Computed values

PBE+D3(BJ) predicts that a free-standing 2D crystal of Cd₂ClI₃ (R3̄m, #166) (N = 3 layers) has an electron affinity of 4.27 eV. LDA gives AgAuMg₂ (Fm3̄m, #225) a density of states within about 0.4 eV of the Fermi level of 0.274 states/eV per atom. PBE gives a (112̄0) thin film of AgCo (thickness of about 8 Å, with substitution of the outermost Ag by Pd) a work function of 4.53 eV. PBE predicts that a (112̄0)-oriented surface of BrCs₄P (R3̄m, #166) (15.6 Å thick) (remark: doubtful: the gap is so narrow that the bands may be crossed or inverted) has a calculated band gap of 0.05 eV. Experiment gives undoped CdSe0.4Te0.6 (alloy) a band gap of 1.32 eV (minimum of gap versus composition). HSE06@PBE gives a neutral Cd-on-Te antisite (site 3 of 3) in Cd5Se2Te3 (Cm) (30-atom cell) a calculated widest gap near the Fermi level of 0.976 eV and a calculated gap between filled and empty levels of 0.976 eV. PBE0@PBE gives a neutral O interstitial in GeSi3O8 (C2) (24-atom cell) a calculated widest gap near the Fermi level of 6.916 eV and a calculated gap between filled and empty levels of 6.916 eV. HSE06@PBE gives a (100)-oriented surface of F₂HNa₃ (C2/m, #12) (10.0 Å thick) a calculated band gap of 4.47 eV. PBEsol gives a (010)-oriented surface of Ag₂Ni₃Sn₂ (Cm, #8) (10.0 Å thick) a density of states within about 0.2 eV of the Fermi level of 0.651 states/eV per atom. PBEsol predicts that Cs2PO3F (Pnma) has an energy of formation of -2.48 eV/atom. r2SCAN predicts that a neutral Mo-on-Al antisite defect (next to 8 Al, 1 Mo and 3 Ti) in Al₆MoTi (C2/m, #12) (24-atom supercell, referenced to the pure elements) has a defect formation energy of 1.39 eV. LDA predicts that a (001) thin film of MgO (thickness of about 8 Å, with substitution of the outermost O by S) has an electron affinity of 4.26 eV. PET-MAD-S 1.6 (machine-learned potential) predicts that C₂SiZr (P6₃mc, #186) has a volume of 13.4 Å³/atom. PBE predicts that a (112̄0)-oriented surface of CuPt-ordered As₂GaIn (R3m, #160) (8.3 Å thick) has an electron affinity of 3.71 eV. PBE+D3 gives a sheet of 1T-SnSe2 (P-3m1) (1 layer) a mean electron mass of 0.33 m_e. PBEsol gives Na2NBr (P-6m2) a lattice constant a of 3.980 Å and a lattice constant c of 12.03 Å. LDA gives a neutral La vacancy (site 3 of 3) in La3LuO6 (Cm) (30-atom cell) a mean outward shift of the defect site's first shell of neighbours of 0.153 Å and a largest shift of a host atom of 0.589 Å. PBEsol gives a (110)-oriented surface of zircon-type BO₄Ta (13.2 Å thick) an ionization energy of 8.03 eV. PBEsol predicts that BrCl₃Li₄ (C2/m, #12) has a volume of 17.1 Å³/atom. Experimentally, RuTi (Pm-3m) has a volume of 14.47 Å³/atom (diffraction). PBEsol gives RuTi (R3̄m, #166) a volume of 14.1 Å³/atom. PW91 gives N₂NbTi (P6̄m2, #187) (remark: doubtful: it includes the strain energy of another functional's geometry) an energy of formation of -1.65 eV/atom. Experiment gives Y2O3 (cubic, Ia-3) a mean surface energy of 1.66 J/m² (surface enthalpy). r2SCAN gives the (0001) surface of A-type Y2O3 (P-3m1) (5.9 Å film) (remark: doubtful: it includes the strain energy of another functional's geometry) a surface energy of 0.95 J/m2. PBE predicts that a (111)-oriented surface of L12 MnPt₃ (8.9 Å thick) (remark: doubtful: it includes the strain energy of another functional's geometry) has a surface energy of 1.54 J/m2. HSE06@PBE gives a (112̄0)-oriented surface of Pb₃SSeTe (P3m1, #156) (6.4 Å thick) an electron affinity of 3.88 eV. LDA predicts that Al₂GaIn₂N₅ (Imm2, #44) (remark: doubtful: it includes the strain energy of another functional's geometry) has an energy of formation of -1.03 eV/atom. PET-MAD-S 1.6 (machine-learned potential) predicts that CdMg (Amm2, #38) (remark: doubtful: the cell and its end members may not have kept one structure) has an energy of mixing from Cd and Mg in the P63/mmc structure of -81.85 meV/atom. PBE predicts that Al₃As₂InPSb (Pmm2, #25) has a volume of 25.8 Å³/atom. r2SCAN+D3(BJ) predicts that Hf₂S₆Ti (P3̄m1, #164) has a lattice constant a of 3.557 Å and a lattice constant c of 17.39 Å. LDA gives a neutral N monovacancy in B₂NP (R3m, #160) (28-atom supercell, referenced to the pure elements) (remark: doubtful: it includes the strain energy of another functional's geometry) a defect formation energy of 3.12 eV. rigid-ion Morse (force field) predicts that Zr2GeSiO8 (Imm2) has a volume of 11.0 Å³/atom. PBE gives a (001) thin film of Si₂Ti (thickness ≈ 7 Å) a density of states within about 0.2 eV of the Fermi level of 0.455 states/eV per atom. LDA predicts that a (112̄0)-oriented surface of AgAsSr (P6₃/mmc, #194) (6.7 Å thick) has a work function of 4.26 eV. PBE gives a (112̄0)-oriented surface of Al₂As₅Ga₂In (R3m, #160) (6.2 Å thick) a surface energy of 0.60 J/m2.